Crystal, Symmetry, System, Functional, Remark, Result, expt.
OsTcO6, P4/mmm, "+1.5% uniaxial strain along [001], other dimensions held", DFT-PBE, -, DOS within ~0.2 eV of E_F 0.301 states/eV per atom, -
sodium aluminum telluride NaAlTe2, I4/mcm, +1.5% [100] uniaxial strain, PBE+D4, -, volume per atom 27.9 Å³ per atom, -
AlGa7PAs7, Cm, -, PBE+D4, -, volume per atom 22.6 Å³ per atom, -
HfMoO5, I4mm, on the lattice of WMoO5, DFT-PBE, -, theoretical bandgap energy 1.12 eV, -
ZnSiN2 (zinc silicon nitride), P3m1, -, DFT-PBE, -, B_0 166 GPa, -
YFe2 intermetallic, P6_3/mmc, -, SevenNet-l3i5 (machine-learned potential), without LO-TO splitting, top zone-centre optical mode 225 cm⁻¹, -
hafnium zirconium oxide HfZr3O8, I-42m, -, PBE0, -, theoretical minimum direct band gap 6.646 eV, -
CsPbI2Br perovskite, P4/mmm, -, DFT-PBEsol, -, volume per atom 46.2 Å³ per atom, "CsPbI2Br (P21/m): volume 48.16 Å³/atom (295 K, diffraction)"
SnSi3C4, Pm, -, DFT-PBE, doubtful: it includes the strain energy of another functional's geometry, formation energy from the elements 0.65 eV/atom, -
TlMnF3 (thallium manganese fluoride), Pm-3m, -, DFT-PBE, not the ground state, volume per atom 15.9 Å³ per atom, -
CsLaTi2Te6, P-6m2, -, DFT (LDA), -, DOS within ~0.2 eV of E_F 0.522 states/eV per atom, -
Sn4SSeTe2, Pm, under biaxial strain of +1.6% in the (001) plane, MACE-MPA-0 (machine-learned potential), doubtful: it relaxed to a cell whose proportions differ from the given one's by over 8%, volume per atom 31.4 Å³ per atom, -